DD-r2SCANH with spin-orbit coupling predicts that ZnGeAsP (Cc) has a computed electronic band gap of 1.53 eV.

r2SCAN predicts that YIn₂ (P6/mmm) has a formation energy from the elements of -0.54 eV atom⁻¹.

r2SCAN gives Na₂Ba₄O₃ (C222) a net magnetization of 0.00 Bohr magnetons per atom.

r2SCAN+rVV10 predicts that Ca₂In (Pnma) has a mean atomic volume of 31.6 A^3/atom. In experiments on it, the volume is 32.53 Å³/atom (diffraction).

r2SCAN+rVV10 predicts that BeCO₃ (P2₁) has a mean atomic volume of 9.8 A^3/atom.

r2SCAN+rVV10 predicts that Ca₄In₂N (I4₁/amd) has a charge-current spin polarization Pj (majority spin positive) of 0.0 %, an rms Fermi velocity of 4.59 10⁵ m/s, a smallest principal plasma frequency of 1.50 eV, a resistivity × mean free path (ρλ) of 36.9 10⁻¹⁶ Ω m², a resistivity times electron mean free path along the axis where the product is smallest of 27.5 10⁻¹⁶ Ω m² and a resistivity times electron mean free path along the axis where the product is largest of 118.0 10⁻¹⁶ Ω m².

HSE06 predicts that Tl₃BS₃ (P2₁/m) has a computed electronic band gap of 1.76 eV.

r2SCAN gives wurtzite LiF (P6₃mc) a max. k_t² of 24.8 %, a highest longitudinal piezoelectric charge constant of 30.9 pC/N, a highest longitudinal piezoelectric stress constant of 0.98 C/m², a largest thin-film transverse piezoelectric coefficient e31,f of 1.04 C/m², a highest longitudinal piezoelectric g constant of 376.0 mV m/N and a largest ratio of the squared effective piezoelectric coefficient e31,f to the absolute permittivity of 19.6 GPa.

r2SCAN predicts that TlAg2S2 (I4/mmm) has a net magnetization of 0.00 Bohr magnetons per atom.

r2SCAN, for the best-conducting or the mean polarisation predicts that BaInGa (C2/m) has a lowest plasmon energy for the electric field along the most conductive direction or averaged over directions of 10.82 eV.

r2SCAN+U predicts that Mn2Ga2O7 (Fd-3m) has a CBM effective mass of 0.39 m₀.

Boltzmann equation in PET-OMat, on a structure that the potential relaxed and DFT didn't gives Ce₂SbON (Cmme) (temperature: 300) an average κL at room temperature (MLIP, BTE) of 4.74 W m-1 K-1, a largest eigenvalue of the κl tensor at room temperature (MLIP + BTE) of 7.09 W m-1 K-1, a LTC in the most thermally resistive direction at room temperature from the phonon Boltzmann equation with MLIP force constants of 1.50 W m-1 K-1, a κL,max/κL,min at room temperature (MLIP, BTE) of 4.71, an average isotopically pure lattice thermal conductivity at room temperature (BTE, machine-learning potential) of 4.77 W m-1 K-1 and a mean relative phonon linewidth at room temperature (BTE, machine-learning potential) of 1.8 %.

r2SCAN with the coupling to phonons gives ScPdH₃ (Cmcm) a Sommerfeld constant γ from r2SCAN of 5.82 mJ/(mol K²).

r2SCAN+rVV10 predicts that Cs₂NaBiBr₆ (P3̄m1) has a formation energy from the elements of -1.56 eV atom⁻¹.

r2SCAN predicts that GeWN2S (P3m1) has a density of 7.58 g/cm^3, a formation energy with respect to competing phases of -4 meV per atom and a cohesive energy of the solid of 5.36 eV atom⁻¹.

rev-vdW-DF2 predicts that CsNa₂BAs₂ (I4/mmm) has a net magnetization of 0.00 Bohr magnetons per atom.

linear response in r2SCAN predicts that Hf₂Mo₃Zn (R3̄m) has an electron-phonon coupling constant of 0.89.

r2SCAN+rVV10, averaged at 300 K predicts that SrHfSeS₂ (Pnma) has an average effective mass of holes of 0.51 m₀.

r2SCAN with independent particles and vdW-DF-cx's gap predicts that Ga3AlSe4 (P3m1) has an ion-clamped dielectric constant within the independent-particle approximation (IPA) of 8.27 and a spread in the absorption edge across light polarizations of 1.04 eV.

PBEsol predicts that LiMgPdPt (F4̄3m) has a ρ(300 K) of 3.1 μΩ-cm.

HSE06 gives Ca₃(BH₄)₃As (P4̄3m) a computed electronic band gap of 2.36 eV.

r2SCAN, of the electrons alone, at long wavelengths gives NdPaO₄ (P4/mmm) a real part of the refractive index of 2.262 and an optical birefringence of 0.092.

phonons alone in r2SCAN, at 300 K gives Hf₂SnB₂ (P6̄m2) an electron mean free path λ at room temperature (r2SCAN) of 21.5 nm.

HSE06 gives cubic antiperovskite Mg₃AsN a computed min. direct gap of 2.31 eV.